[BLYP] ordered Sn0.375Ge0.375Si0.25 [Pm], Tl incorporated on the Sn sublattice (Tl(Sn)) (next to 2 Ge, 1 Si and 1 Sn), substitution level 1/12: density of electronic states g(E) within roughly 0.4 eV on either side of the Fermi level = 0.147 states/eV per atom
[HSEsol] SnSi2Ge3 [C2/m], (100) facet, H-terminated 17.2 Å slab: ionization energy = 4.7 eV
[DFT (PBEsol)] V2GaC MAX phase, Fe incorporated on the vanadium sublattice (Fe(V)), substitution level 1/16: density of electronic states g(E) within roughly 0.4 eV on either side of the Fermi level = 0.602 states/eV per atom, spin polarization around the Fermi energy = -0.44 %, maximum local spin moment = 0.933 Bohr magnetons
[mBEEF] V2ReMoS8 [Pmm2], neutral interstitial O atom (O(i)), supercell size: 24 atoms, reference: pure elements (remark: doubtful: it includes the strain energy of another functional's geometry): E_f = 1.7 eV
[HSE06 hybrid DFT] Pd3Ag5 [Cmmm]: density of electronic states g(E) within roughly 0.4 eV on either side of the Fermi level = 0.243 states/eV per atom
[r2SCAN meta-GGA] hcp silver [P63/mmc], Ta substitutional (Ta(Ag)), substitution level 1/36: a = 2.904 Å, c lattice constant = 4.750 Å, average nearest-neighbor distance at the 12-coordinate dopant site = 2.889 Å, relative change in volume per atom = -0.044 %
[r2SCAN meta-GGA] Ti6C5F [C2/m], N substituting for C (site 2 of 3), 1 in 20: a = 5.359 Å, lattice parameter b = 9.251 Å, c lattice constant = 5.339 Å, average nearest-neighbor distance at the 6-coordinate dopant site = 2.152 Å, relative change in volume per atom = -0.262 %
[optPBE-vdW] Au3AgZn4 [R-3m], (11-20) facet, slab thickness = 4.4 Å (remark: doubtful: it includes the strain energy of another functional's geometry): surface energy σ = 0.7 J/m^2
[rSCAN] SrPbSn2O6 [I-42m]: formation energy = -2.1 eV/atom
[r2SCAN+SOC] Pt5AgZn6 [Cmmm] (remark: doubtful: it includes the strain energy of another functional's geometry): formation energy = -0.5 eV/atom
[MACE-MPA-0 (machine-learned potential)] Ti2N [P-31m]: formation energy = -1.3 eV/atom [experiment: Ti2N (P42/mnm): formation enthalpy -397.4 kJ/mol (handbook value quoted as experimental)]
[r2SCAN+rVV10] BaCuPS4 [I-4], neutral Cu vacancy, 28-atom cell, from the pure elements: E_f = 0.2 eV
[DFT-LDA] MgZrRh [Pnma], (001) surface, 16.3 Å film: E_vac − E_F = 3.8 eV
[HSE06 hybrid DFT] MgCdSe2 [Cm], (010) surface, 6.4 Å film: theoretical electronic band gap = 3.0 eV
[HISS] ZrI2 (zirconium diiodide), S incorporated on the I sublattice (S(I)) (site 1 of 2) in a sheet, substitution level 1/24: theoretical widest band gap in the vicinity of the Fermi level = 0.840 eV, theoretical E_LUMO − E_HOMO = 0.840 eV, net spin magnetic moment per cell = 1 Bohr magnetons, maximum local spin moment = 0.678 Bohr magnetons
[optPBE-vdW] TlCu3Se2, thin film exposing the (100) face, with a thickness of about 14 Å: ionization energy = 4.1 eV
[mBEEF] L12 NbRh3, (111) facet, slab thickness = 8.9 Å: density of electronic states g(E) within roughly 0.2 eV on either side of the Fermi level = 0.930 states/eV per atom
[r2SCAN meta-GGA] MgAg8Sn2 [P-1], neutral interstitial C atom (C(i)), 33-atom supercell: largest host-atom relaxation distance = 0.179 Å
[rVV10] InBi4Se7 [P-3m1] (remark: doubtful: the average over energy may be far from the value at the Fermi level itself, and can even change the other way): density of electronic states g(E) within roughly 0.4 eV on either side of the Fermi level = 0.244 states/eV per atom
[EAM (force field)] Co2Pd2Ni3 [R3m]: VRH shear modulus G = 59.88 GPa, E_VRH = 160.0 GPa, elastic constant C11 = 258.5 GPa, elastic constant C12 = 121.3 GPa, elastic constant C13 = 105.0 GPa, elastic constant C33 = 281.6 GPa
[r2SCAN meta-GGA] Fe3Ge2 [R-3m] (remark: doubtful; without LO-TO splitting): top zone-centre optical mode = 315 cm^-1
[HSE06+D3(BJ)] ZrSn2S6 [P-31m], N incorporated on the S sublattice (N(S)), substitution level 1/18: theoretical widest band gap in the vicinity of the Fermi level = 1.362 eV, theoretical E_LUMO − E_HOMO = 0.000 eV
[r2SCAN meta-GGA] TiRuIrSn [I-4m2], neutral Ir-on-Ru antisite, 32-atom cell: mean outward displacement of first-shell atoms from the defect site = 0.005 Å, largest host-atom relaxation distance = 0.050 Å
[PET-OMAD-S (machine-learned potential)] NaTlCl4 [I41/a]: formation energy = -1.1 eV/atom
[PBEsol+U] Ca2VMnO7 [Cm], neutral O vacancy defect (Va(O)) (site 1 of 5), 33-atom supercell: net spin magnetic moment per cell = 8 Bohr magnetons, maximum local spin moment = 2.870 Bohr magnetons
[r2SCAN meta-GGA] In3Ga2Sn2 [C2/m], (110) facet, slab thickness = 9.1 Å: E_vac − E_F = 4.0 eV
[revTPSS] GeO2 (germanium dioxide) [Pnma], (100) facet, slab thickness = 9.7 Å: ionization energy = 7.0 eV
[SCAN] Hf2IrAl8 [P4/mmm]: density of electronic states g(E) within roughly 0.4 eV on either side of the Fermi level = 0.357 states/eV per atom
[DFT-LDA] ScRhPtSn [I-4m2]: density of electronic states g(E) within roughly 0.2 eV on either side of the Fermi level = 0.450 states/eV per atom, average Fermi velocity = 2.772 10⁵ m/s
[DFT (PBEsol)] Sc3PdAg3O8 [C2/m], Cd incorporated on the Ag sublattice (Cd(Ag)) (site 2 of 2), substitution level 1/6 (remark: doubtful: the moment doesn't fit the electron count, so bands are partly filled on this k-mesh): theoretical widest band gap in the vicinity of the Fermi level = 0.751 eV, theoretical E_LUMO − E_HOMO = 0.000 eV
[BEEF-vdW] SrNiCu2Ga4 [R-3m], (10-10) facet, slab thickness = 4.7 Å: E_vac − E_F = 3.9 eV
[GAM] Zr2PdZn2 [P4/mbm], neutral Zn-on-Pd antisite defect (Zn(Pd)), 30-atom supercell: density of electronic states g(E) within roughly 0.4 eV on either side of the Fermi level = 0.810 states/eV per atom